DFT results

Within DFT (r2SCAN), LaOs2Zn2C (P4/mmm) is found to have an atomic volume of 16 Å³ per atom. InGaSbAs (Pm) was studied in PET-MAD-S 1.6 (machine-learned potential), where its ΔH_f equals -0.3 eV/atom. CaMn2NbO6 (P1) was studied in PBEsol+DMFT, where its long-time d-shell moment in the paramagnet (maximum over sites) equals 4.815 μB and its maximum instantaneous local moment of a d shell equals 4.834 μB. Within DFT (r2SCAN), BaCdGeS4 (P21/m) is found to have a strong optical absorption onset E_onset at 10 μm⁻¹ of 3.563 eV, a R(589 nm) of 18.61 %, an index of refraction n for 589 nm light of 2.518, an optical extinction coefficient at a wavelength of 589 nm of 0.000, an index of refraction n for 193 nm light of 2.261 and an optical extinction coefficient at a wavelength of 193 nm of 1.850. Within PET-OMAD-S (machine-learned potential), KAlSeS (P1) is found to have a ΔH_f of -1.2 eV/atom. Within PBEsol+D3(BJ), Pb3Be3S2Se4 (Cm) (under uniaxial strain of +1.5% in the [010] direction) is found to have an atomic volume of 23 Å³ per atom. Nb3B4 (Immm) ([010]–[100] shear strain: +3%) was studied in DFT (r2SCAN), where its average nearest-neighbor distance equals 2.065 angstrom, its min. B–1NN distance equals 1.811 angstrom and its longest center-to-vertex distance in the B coordination polyhedron equals 1.841 angstrom. CsScTe2 (Ama2) was studied in PET-OMAD-S (machine-learned potential), where its ΔH_f equals -1.1 eV/atom. Within DFT (PBEsol), CsGdS2 (R-3m) is found to have an atomic volume of 29 Å³ per atom. As measured, it has a volume of 29.41 Å³/atom (293 K, diffraction). BeZnSeTe (Ima2) was studied in r2SCAN+D3(BJ), where its atomic volume equals 22 Å³ per atom. Within DFT (r2SCAN), TlSr2BiO5 (Immm) is found to have a hole effective mass (harmonic mean over directions) of 1.112 m₀. Cu2RhBr6 (R-3) was studied in HSE06+D3(BJ), where its calculated energy band gap equals 0.0 eV. L12 Pt3Ag (Pm-3m) was studied in HSEsol, where its calculated energy band gap equals 0.0 eV. Ta2MoSiC4 (P3m1) was studied in PBEsol+DMFT, where its calculated energy band gap equals 0.0 eV. MoO3 (Cc) was studied in DFT (PBEsol), where its optical transition energy (median) equals 4.481 eV. Within DFT-LDA, Hf3Ta2WN6 (P3m1) (under uniaxial strain of -3% in the [11-20] direction) is found to have a density of states within about 0.4 eV of the Fermi energy of 0.297 states/eV per atom. Within DFT (PBEsol), AsNO (I2_12_12_1) is found to have a hole effective mass (harmonic mean over directions) of 2.145 m₀, an isotropic shear modulus μ (Hill approximation) of 26.32 GPa, an E_Hill of 64.73 GPa, a Poisson's ratio (Voigt–Reuss–Hill average) of 0.230 and a polycrystalline longitudinal sound velocity of 4.394 km s⁻¹. Within r2SCAN+SOC, In8P7Sb (P-4m2) is found to have a hole effective mass (harmonic mean over directions) of 0.134 m₀. Ag4IrPtNi2Al8 (Fmm2) was studied in MACE-MPA-0 (machine-learned potential), where its lowest Γ-point phonon frequency excluding acoustic modes (imaginary reported as negative) equals 22.25 cm⁻¹. Within DFT (r2SCAN), CaC2N2S2 (C2/c) is found to have a calculated energy band gap of 3.8 eV. Within GAM, stannite Cu2ZnGeSe4 is found to have an atomic volume of 24 Å³ per atom. Experiment gives it a volume of 21.73 Å³/atom (diffraction). C28H24N2O4Se4 (P-1) was studied in HSE06+D3, where its atomic volume equals 11 Å³ per atom. Within rMS-RPBEl, Pt3PdTe8 (R-3m) (remark: doubtful: it includes the strain energy of another functional's geometry) is found to have a ΔH_f of -0.4 eV/atom. Within hybrid DFT (HSE06), MgHf3N (Pm-3m) is found to have a calculated energy band gap of 0.0 eV.